Simulation summary

Crystal  Space group  Case  Theory  Remark  Result  experiment
SrAg8Ga4  I4/mmm  -  r²SCAN  -  bulk modulus B 78 GPa  -
Ag2MgSnTe4(001) surface  I-42m  -  r2SCAN+rVV10  may be polar  specific surface energy 0.78 J/m²  -
K2Sn2O3  I213  -  G0W0 from HSE06  -  min. E_g^dir (G0W0, HSE06 start) 2.73 eV; smallest vertical gap relative to the band gap E_g, both from HSE06-based G₀W₀ 0.04 eV  -
FeCoPd6(113) surface  P4/mmm  -  r²SCAN  -  E_vac − E_F 4.77 eV  -
HgIn2Te2  Ibam  (110) surface  r²SCAN  -  specific surface energy 0.06 J/m²  -
Ta5Ga3  I4/mcm  -  r²SCAN  -  bulk modulus B 199 GPa  -
MnIr5  P2/m  -  r²SCAN  -  ΔH_f -0.16 eV/atom  -
Ni2GeP(211) surface  Pbcm  spin polarization neglected  r²SCAN  -  specific surface energy 1.25 J/m²  -
CuGa2AsSe2  I-4m2  -  r2SCAN+rVV10  -  D_calc 5.52 g/cm³; energy relative to competing phases 13 meV/atom; cohesive energy per atom 3.62 eV/atom  -
Pb8Ti8O23  Pm  -  r2SCAN+U  -  total magnetic moment per atom 0.00 μB/atom  -
orthorhombic SrCuO2  -  -  r2SCAN+U+rVV10  -  bulk modulus B 105 GPa  -
ZrSnF6  P2/c  -  r2SCAN+rVV10  -  ΔH_f -3.48 eV/atom  -
Lu2Co3Ru  R-3m  -  r²SCAN  -  D_calc 11.25 g/cm³; energy relative to competing phases -3 meV/atom; cohesive energy per atom 5.13 eV/atom; N(E_F) 0.61 per eV per atom  -
Na2Mg(SO4)2(01-11) surface  P-3  -  r²SCAN  -  specific surface energy 0.30 J/m²  -
Sc2FeSi2  C2/m  -  r²SCAN  -  max. atomic moment 1.90 μ_B; μ_0M 0.00 T; modulus of the electron spin polarization P(E_F) 0.00 %; energetic preference for ferromagnetism over the lowest-lying alternative ordering -69 meV per magnetic atom  -
Al2GeTe  I-42d  -  r2SCAN+rVV10  -  mean atomic volume 26.5 A^3/atom  -
NaGdO2  I41/amd  -  HSE  -  calculated electronic band gap 5.45 eV  -
YCu  Pm-3m  -  r²SCAN  -  ΔH_f -0.22 eV/atom  formation enthalpy = -0.2 eV/atom
Ti2C  Fd-3m  -  r²SCAN  -  mean atomic volume 13.3 A^3/atom  -
Ho5Ir2O12  C2/m  spin polarization neglected  r²SCAN  -  ΔH_f -2.91 eV/atom  -
BaMgF4  Cmcm  -  r2SCAN+rVV10  -  bulk modulus B 64 GPa  BaMgF4 (orthorhombic, Cmc21): bulk modulus = 60.65 GPa (293 K, adiabatic, Hill average of single-crystal constants, ultrasonic pulse)
K2Sn2S5  C2/c  -  HSE  -  calculated minimum direct band gap 2.61 eV  -
CaRh2Ge2  I4/mmm  -  r²SCAN  -  mean atomic volume 17.9 A^3/atom  -
CuMg2InSe4  Cm  -  r2SCAN+rVV10  -  ΔH_f -0.96 eV/atom  -
Ti2Co3Pt3(001) surface  Pmmm  -  r²SCAN  -  specific surface energy 2.40 J/m²  -
hexagonal BaFeO3  -  -  r2SCAN+U  -  ΔH_f -2.19 eV/atom  -
CuV4O11  Cm  -  r2SCAN+U  -  mean atomic volume 11.5 A^3/atom  -
K2NiF4-type Sr2TiO4  -  -  r²SCAN  -  ΔH_f -3.34 eV/atom  formation enthalpy = -2287.8 kJ/mol, or -3.3874 eV/atom (tetragonal, 298 K)
CdAl2O(BO3)2(0001) surface  R32  -  r²SCAN  -  specific surface energy 0.95 J/m²  -
SiAs4S8  F-43m  -  r2SCAN+rVV10  -  total magnetic moment per atom 0.00 μB/atom  -
CoNb4S8  P63/mmc  -  r2SCAN+rVV10  -  total magnetic moment per atom 0.00 μB/atom  -
FePd6Bi  Fm-3m  -  r²SCAN  -  max. atomic moment 3.61 μ_B; μ_0M 0.00 T; modulus of the electron spin polarization P(E_F) 0.00 %; energetic preference for ferromagnetism over the lowest-lying alternative ordering -71.5 meV per magnetic atom  -